Q: What does DFT-HSE06 give for lutetium(III) sulfide (Fddd, No. 70) (constrained to the Y₂S₃ lattice)?
A: The theoretical smallest direct gap is 2.865 eV.

Q: What does DFT-r2SCAN give for TaMoIr₂ (I-4m2, No. 119)?
A: The density is 17.88 g/cm³, the mean distance to the nearest neighbour is 2.762 Å, the lattice constant a is 3.906 Å, the lattice constant c is 8.049 Å and the mean distance from the Mo site to its 12 nearest neighbours is 2.790 Å.

Q: What does DFT-r2SCAN give for Ti₃Ir₂Pt (P4/mmm, No. 123)?
A: The formation energy is -0.95 eV per atom.

Task: estimate the HSE03 result for Zr₄GaGeC₂ (P-6m2, No. 187).
Answer: lowest optical phonon at the zone centre (negative if imaginary) 73.09 cm⁻¹

Task: estimate the vdW-DF3-opt1 result for L12 Pd3Sn (Pm-3m) (+3% biaxial strain in the (110) plane).
Answer: lowest optical phonon at the zone centre (negative if imaginary) 92.46 cm⁻¹

Q: What does DFT-r2SCAN give for InGa₃P₃Sb (P3m1, No. 156) (under 1 GPa) (remark: without LO-TO splitting)?
A: The highest zone-center phonon is 371 cm⁻¹.

Task: estimate the DFT-PBEsol result for SiZr₂TiO₈ (Cmm2, No. 35).
Answer: lowest optical phonon at the zone centre (negative if imaginary) -82.50 cm⁻¹, mean electronic relative permittivity 5.496 and long-wavelength refractive index (mean over directions) 2.344

Q: What does DFT-r2SCAN give for cadmium sulphide (P6₃mc, No. 186) (under 10 GPa)?
A: The mean electronic relative permittivity is 5.463 and the long-wavelength refractive index (mean over directions) is 2.337.
In the lab, CdS (greenockite, P63mc) at ambient pressure shows a refractive index of 2.506 (at 589 nm, anisotropic crystal). In the lab, CdS (hexagonal, P63mc) at ambient pressure shows an electronic permittivity of 5.3 (298 K).

Task: estimate the GFN1-xTB (tight binding) result for Sn₅Si₂C (P3m1, No. 156) (under 2 GPa) (remark: without LO-TO splitting).
Answer: highest zone-center phonon 810 cm⁻¹

Task: estimate the DFT-r2SCAN result for Ta₅Cr (C2/m, No. 12) (+2% [001] uniaxial strain, lateral dimensions fixed).
Answer: density of states within about 0.2 eV of the Fermi level 1.151 states/eV per atom, energy relative to the unstrained cell 5.808 meV/atom and uniaxial stress, positive in tension 5.367 GPa

Q: What does DFT-PBEsol give for Mg₃Pd₄Al₂ (P-3m1, No. 164)?
A: The density of states within about 0.2 eV of the Fermi level is 0.375 states/eV per atom.

Q: What does DFT-r2SCAN give for Ru₂RhAl (P2/m, No. 10)?
A: The density is 10.10 g/cm³, the mean distance to the nearest neighbour is 2.641 Å, the lattice constant a is 4.523 Å, the lattice constant b is 2.730 Å, the lattice constant c is 4.614 Å and the β of the conventional cell is 106.7 °.

Task: estimate the DFT-HSE06 result for LaNiGa₃ (I4mm, No. 107).
Answer: density of states within about 0.2 eV of the Fermi level 0.359 states/eV per atom

Task: estimate the DFT-HSE06 result for CuGa₂AsS₂ (I-4m2, No. 119) (uniaxial strain ∥ [100]: +2%) (remark: without LO-TO splitting).
Answer: highest zone-center phonon 346 cm⁻¹

Task: estimate the MACE-MPA-0 (machine-learned potential) result for Co₄Si (I4/m, No. 87) (uniaxial strain ∥ [001]: -1%).
Answer: volume 10.7 Å³ per atom

Q: What does HISS give for Zr₃Co₆Al₂In (Immm, No. 71) (remark: doubtful)?
A: The energy of mixing from ZrCo2Al and ZrCo2In in the Fm-3m structure is 1.606 meV/atom.

Q: What does PBEsol+D3(BJ) give for cuprous selenide (C2/m, No. 12)?
A: The theoretical band gap is 0.00 eV.
Experiment gives Cu2Se (cubic, Fm-3m) a band gap of 1.4 eV (indirect).

Q: What does DFT (LDA) give for CdPdAu₆ (I4/mmm, No. 139) (under 6 GPa)?
A: The volume is 16.1 Å³ per atom.

Q: What does MS1 give for KTlH₂F₄ (I422, No. 97)?
A: The volume is 15.0 Å³ per atom.

Q: What does DFT-PBEsol give for Sc3RuRh2 (P-3m1)?
A: The longitudinal speed of sound in a polycrystal is 5.714 km/s, the transverse speed of sound in a polycrystal is 3.021 km/s and the elastic Debye temperature is 398.8 K.

Q: What does rMGGAC give for MgGeN2 (P3m1) (-3% uniaxial strain along [0001], other dimensions held) (remark: doubtful: the run may have ended in a false, metastable or unconverged electronic or spin state)?
A: The theoretical smallest direct gap is 1.011 eV.
Measurements on MgGeN2 (Pna21) find a band gap of 4.28 eV (film, optical transmittance).

Q: What does r2SCAN+D3(BJ) give for Ca2CdIBr5 (Cm) (+2.4% uniaxial strain along [010])?
A: The longest distance from Cd to its first shell of neighbours is 2.969 Å and the mean transverse strain is -0.662 %.

Q: What does DFT-PBEsol give for Mg6LaTi (P4/mmm) (remark: not the ground state)?
A: The elastic Debye temperature is 356.2 K.

Task: estimate the DFT-HSE06 result for MgPtPdSn (F-43m) (on the lattice of MgPtPdAl).
Answer: density of states within about 0.2 eV of the Fermi level 0.257 states/eV per atom and mean Fermi velocity 12.58 10⁵ m/s